Computed values

[HSE06] AZTS (Ag2ZnSnS4) (Ama2): calculated band gap = 1.07 eV
[M06-2X] perovskite iron titanium trioxide (remark: not the ground state): calculated band gap = 5.64 eV
[HSE12] Ni2Si2Zr (I4/mmm), (100) biaxial strain, ε = +2%: calculated band gap = 0.00 eV
[HSE06+D3(BJ)] NbMo3Se6Te2 (P3m1): calculated band gap = 0.00 eV
[r²SCAN-L] CoRuTa (P6_3/mmc): calculated band gap = 0.00 eV
[rev-vdW-DF2] MnRbSb (P4/nmm): calculated band gap = 0.63 eV
[HSE06] Al5As4InP2 (P3m1): calculated band gap = 2.23 eV
[M06-HF] silver(I) dicyanamide (AgC2N3) (Pnma), at 8 gigapascals: calculated band gap = 10.03 eV
[r2SCAN] Ge3S4Se2, atomically thin sheet, constrained to the Sn3S4Se2 lattice: calculated band gap = 0.64 eV
[HSE06] Al5NiPtRu3 (P4mm), +1.5% [001]/[100] shear strain: calculated band gap = 0.00 eV
[HISS] higher manganese silicide Mn4Si7: calculated band gap = 1.53 eV [experimental value: band gap = 0.6 eV (from intrinsic conduction above 500 C, compositions MnSi1.73 to MnSi1.75)]
[PBE0] Ba4Br10Pb (I4/m): calculated band gap = 5.51 eV
[HSE06] HfPt2Se8Sn (P2/m), (001) biaxial strain, ε = -1.5%: calculated band gap = 0.96 eV
[LDA] H6InGaN2F6 (Cm), -2% biaxial strain in the (001) plane: calculated band gap = 4.69 eV
[r2SCAN] ordered Zr0.75Ti0.25Bi (P3m1): calculated band gap = 0.00 eV
[HSE06] BaCa3Mg4P4H4 (I4mm): calculated band gap = 1.82 eV
[TPSSh] ordered Ba0.5Sr0.25Ca0.25Se0.75S0.25 (C2/m), 50% unlike-species pairs, C2/m ordering: calculated band gap = 2.68 eV
[MS-PBEl] Ga5PAs4 (R-3m): calculated band gap = 0.00 eV [experimental value: GaP0.2As0.8 (alloy, F-43m): band gap = 1.65 eV (300 K, direct, electroreflectance)]
[ωB97X] c-titanium disulphide, uniaxial strain ∥ [001]: -2.4%: calculated band gap = 4.18 eV [experimental value: TiS2 (P-3m1): band gap = 0.3 eV (give or take 0.1, an indirect gap, at an unstated temperature, by angle-resolved photoemission, on a nearly stoichiometric sample)]
[mBEEF] ordered In0.8Al0.2P0.8Sb0.2 (R3m), uniaxial strain ∥ [0001]: -1%: calculated band gap = 0.00 eV
[WC] Ag6Au (R-3m), at 5 gigapascals: calculated band gap = 0.00 eV
[HSE06] CaGeH6 (R-3): calculated band gap = 1.16 eV
[HSE06] Al2AsGa4N3P2 (R3), (0001) in-plane biaxial strain of +2.4%, no out-of-plane cell relaxation: calculated band gap = 0.00 eV
[DD-r²SCANH] silver aluminum ditelluride (AgAlTe2) (I-42d): calculated band gap = 2.27 eV [experimental value: band gap = 2.27 eV (300 K, room-temperature measurement quoted from Tell et al.)]
[evGW0@r²SCAN] Ca2O3S3Zr2 (Fmm2): calculated band gap = 2.98 eV
[r2SCAN] LuO2Rb (R-3m), constrained to the LuAuO2 lattice: calculated band gap = 0.40 eV
[PBEsol+DMFT] Hf2RhHg3 (P4mm): calculated band gap = 0.00 eV
[rev-vdW-DF2] AsS3Sb3 (R-3m), (0001) biaxial strain, ε = +0.75%: calculated band gap = 0.00 eV
[HSE06] HfTiGa4Al6 (I-42m): calculated band gap = 0.00 eV
[DD-RSH-CAM] ordered Zr0.5Ti0.5NiSi (P-4m2): calculated band gap = 0.59 eV
[r2SCAN] CdO8SnZn5 (Immm): calculated band gap = 1.06 eV
[HSE06] ordered Zr0.5Ti0.5Se1.5Te0.5 (Cm), (100) biaxial strain, ε = -2%: calculated band gap = 0.00 eV